Simulation summary

tetragonal As4Ga2MgSi (space group I-42m); GGA-PBEsol; ΔE_f -0.29 eV per atom
tetragonal ZrAuGe2 (zirconium gold germanide) (space group P4/nmm); BLYP; ΔE_f -0.29 eV per atom
orthorhombic AgLaSeSrTe2 (space group Cmcm); r2SCAN+SOC; ΔE_f -1.60 eV per atom
Hf2Nb2Zn (space group I4/mmm); r²SCAN; ΔE_f -0.11 eV per atom
monoclinic Ca2LuWO6 (calcium lutetium tungsten oxide) (space group C2/m); r²SCAN; ΔE_f -3.07 eV per atom
hexagonal RbY2CsS4 (rubidium yttrium cesium sulfide) (space group P-6m2); HSE; ΔE_f -2.07 eV per atom
GaClBrI (space group P21/m); r2SCAN+D3(BJ); ΔE_f -1.01 eV per atom
monoclinic CuAlS2 (copper aluminum sulfide) (space group C2); GGA-PBEsol; ΔE_f -0.69 eV per atom
tetragonal CuNbGe (copper niobium germanide) (space group I4/mmm); PET-OMat-S (machine-learned potential); ΔE_f -0.27 eV per atom
trigonal Bi3Sb2Te (space group P-3m1); BEEF-vdW; ΔE_f 0.00 eV per atom
orthorhombic TaMoAs2 (tantalum molybdenum arsenide) (space group Imm2); GGA-PBEsol; ΔE_f -0.43 eV per atom
cubic Hf3Sb (hafnium antimonide) (space group Pm-3n); r2SCAN+D3(BJ); ΔE_f -0.32 eV per atom
Ba4Co2Ag2CN (space group I4/mmm); DFT-LDA (remark: doubtful: it includes the strain energy of another functional's geometry); ΔE_f -0.19 eV per atom
Mg3Hg3S4Se2 (space group P3m1); r2SCAN+D3(BJ) (remark: doubtful: it includes the strain energy of another functional's geometry); ΔE_f -0.96 eV per atom
In3GaTe2SeS (space group Cm); PET-OMat-S+D3(BJ) (machine-learned potential); ΔE_f -0.39 eV per atom
BeCdSe2 (space group Cm); mBEEF; ΔE_f -0.72 eV per atom
orthorhombic SrCaSn intermetallic (space group Pnma); r²SCAN; ΔE_f -0.81 eV per atom
tetragonal Ta2VC3 (tantalum vanadium carbide) (space group P4/mmm); r2SCAN+SOC; ΔE_f -0.65 eV per atom
RbAgPtF6 (space group P312); DFT-LDA; ΔE_f -1.82 eV per atom
hexagonal CaYPt4Zn2 intermetallic (space group P-6m2); r²SCAN; ΔE_f -0.90 eV per atom
hexagonal AuRhO2 (gold rhodium oxide) (space group P63/mmc); rSCAN (remark: doubtful: it includes the strain energy of another functional's geometry); ΔE_f -0.58 eV per atom
primitive-mixed CuAu Cu2S4SnZn; MACE-MPA-0 (machine-learned potential); ΔE_f -0.46 eV per atom; vs experiment: Cu2S4SnZn (I-4): formation enthalpy -468 kJ/mol (at 298 K, by reaction calorimetry from simple sulphides)
tetragonal Cs3RbS2 (cesium rubidium sulfide) (space group P-4m2); r²SCAN; ΔE_f -1.24 eV per atom
TaNb6Zn (space group Pm-3); HSE; ΔE_f -0.01 eV per atom
LaAl4AgS8 (space group R3m); GGA-PBEsol; ΔE_f -1.19 eV per atom
orthorhombic Ag2CdGeS2Se2 (space group Fmm2); r2SCAN+SOC (remark: doubtful: it includes the strain energy of another functional's geometry); ΔE_f -0.40 eV per atom
tetragonal Sr2AlTaO6 (strontium aluminum tantalum oxide) (space group P4/mmm); HSE; ΔE_f -3.16 eV per atom
rhombohedral BaSrI4 (barium strontium iodide) (space group R-3m); GGA-PBEsol; ΔE_f -1.95 eV per atom
trigonal HfO6SbSc (space group P312); GGA-PBEsol; ΔE_f -2.66 eV per atom
cubic ScTiMn4 intermetallic (space group F-43m); r2SCAN+rVV10 (remark: doubtful); ΔE_f -0.06 eV per atom
tetragonal Au2NiSn intermetallic (space group P4/mmm); BLYP; ΔE_f 0.20 eV per atom
tetragonal MgTaIr2 intermetallic (space group I4/mmm); rev-vdW-DF2; ΔE_f -0.61 eV per atom